Simulation summary

DFT (PBEsol) gives Zn₄SeS₃F₄ (space group P1) an atomic volume of 20 A^3/atom.
PET-OMAD-S (machine-learned potential) predicts that Hg3ZnS4 (space group P-43m) has an atomic volume of 24 A^3/atom.
In experiments on ZrC (Fm-3m), the volume is 12.98 Å³/atom (298 K, diffraction). DFT (r2SCAN) gives B1 zirconium carbide an atomic volume of 13 A^3/atom.
DFT (r2SCAN) gives Cs₃KH₄O₄ (space group P1) an atomic volume of 18 A^3/atom.